Calculated properties

B3LYP predicts that tetragonal YOF (space group P4/nmm) has a calculated smallest direct gap of 7.114 eV. In experiments on YOF (R-3m), the band gap is 7.2 eV (powder). optB88-vdW predicts that Tl2SnPbSe3 (space group Cm, monoclinic) (on the lattice of Tl2SnPbS3) has a density of states within about 0.2 eV of the Fermi level of 0.033 states/eV per atom. PBEsol gives SrMg3Si2 (space group Pn-3m, cubic) a formation energy of -0.05 eV per atom. HSE06 gives ordered Mg0.8Hg0.2S0.4Se0.6 (space group R3m, rhombohedral) a calculated smallest direct gap of 1.700 eV.